First-principles data

- 2H-InSe (P6₃/mmc, #194): HSE06+D3 calculated minimum direct band gap 1.21 eV, D_calc 5.69 g/cm^3, E_hull (compound itself excluded from the hull) 9 meV atom⁻¹ [expt.: band gap = 1.27 eV (300 K, optical absorption), density = 5.55 g/cm³ (hexagonal)]
- ordered Sr₀.₂₅Ca₀.₇₅O (Pm-3m, #221): HSE06 calculated minimum direct band gap 5.02 eV, calculated E_g^SOC 4.98 eV
- Ba9Nb2O(CN2)N8 (P-1): HSE06 calculated minimum direct band gap 2.80 eV, calculated E_g^SOC 2.76 eV
- Zn₃BeTe₄ (I-42m, #121): r²SCAN calculated minimum direct band gap 2.31 eV
- MgIn₂Se₂S₂ (R-3m, #166): HSE06 calculated minimum direct band gap 2.13 eV
- Bi₃AsSe₃ (R3m, #160): HSE06 calculated minimum direct band gap 0.09 eV
- AgCN (R3m, #160): HSE06+D3 calculated minimum direct band gap 4.89 eV, D_calc 4.15 g/cm^3, E_hull (compound itself excluded from the hull) 581 meV atom⁻¹ [expt.: density = 3950 kg/m³ (298 K)]
- Cu2MgSiTe4 (I-42m): HSE06 calculated minimum direct band gap 1.64 eV, calculated E_g^SOC 1.34 eV
- CoMn₂O₄ (I4₁/amd, #141): r2SCAN+U calculated minimum direct band gap 1.43 eV
- GeSeS (P2₁/c, #14): r2SCANh calculated minimum direct band gap 3.07 eV, calculated E_g^SOC 2.85 eV, D_calc 3.70 g/cm^3, E_hull (compound itself excluded from the hull) 10 meV atom⁻¹ [expt.: GeSeS (α): density = 4 g/cm³]
- quartz-type AlAsO₄: HSE06 calculated minimum direct band gap 6.34 eV
- MgHfO₃ (R-3, #148): PBE0 calculated minimum direct band gap 7.54 eV, calculated E_g^SOC 7.51 eV, D_calc 7.25 g/cm^3, E_hull (compound itself excluded from the hull) 56 meV atom⁻¹